First-principles data

Task: estimate the CHGNet 0.3.0 (machine-learned potential) result for Ba<sub>2</sub>SrLa<sub>3</sub>Ca<sub>6</sub> [#107] (under biaxial strain of -1.5% in the (110) plane).
Answer: energy relative to the unstrained cell 0.671 meV/atom and mean in-plane stress, positive in tension -0.154 GPa

Q: What does PBEsol+D3 give for NaNO2 [Imm2] (at 2.5 GPa) (remark: without LO-TO splitting)?
A: The highest zone-center phonon is 1333 cm⁻¹.
As measured, NaNO2 (ferroelectric, Imm2) at ambient pressure has a highest zone-centre phonon of 1320 cm⁻¹ (298 K, A1 internal mode nu1, only TO modes listed).

Q: What does TPSSh give for wurtzite GaAs [#186] (under biaxial strain of -3% in the (11-20) plane)?
A: The computed band gap is 1.00 eV.
Experimentally, GaAs (phase not stated) has a band gap of 1.43 eV (low-temperature grown).

Task: estimate the LAK result for ordered HfSi<sub>0.5</sub>Ge<sub>0.5</sub> [#38].
Answer: density of states within about 0.2 eV of the Fermi level 0.261 states/eV per atom

Q: What does HSE give for VInAsF<sub>6</sub> [#143]?
A: The largest spin moment on one atom is 2.390 μB.

Q: What does LAK give for Li<sub>2</sub>PtO<sub>3</sub> [#12]?
A: The computed band gap is 2.50 eV.
In experiments on it, the band gap is 2.3 eV (UV-visible reflectance).

Task: estimate the DFT-LDA result for Sr<sub>2</sub>ScTaO<sub>6</sub> [#123].
Answer: volume 12.9 Å³ per atom

Task: estimate the SevenNet-l3i5 (machine-learned potential) result for TaNbAsP [#7] (under biaxial strain of +1.5% in the (010) plane).
Answer: lowest optical phonon at the zone centre (negative if imaginary) 93.10 cm⁻¹

Task: estimate the r²SCAN result for SrCaPt<sub>2</sub>Ge<sub>2</sub>Si<sub>4</sub> [#38].
Answer: computed band gap 0.00 eV

Q: What does r²SCAN give for SnCoGe [#216]?
A: The phonon-limited resistivity at 300 K is 20.5 μΩ cm.

Q: What does HSE06+D3(BJ) give for Mo2SSe2Te [R3m] (-2.4% biaxial strain in the (0001) plane)?
A: The computed band gap is 1.27 eV.

Task: estimate the WC result for Ba4HfGe3O12 [P4/mmm] (remark: doubtful).
Answer: hole mass (harmonic mean over directions) 1.092 m_e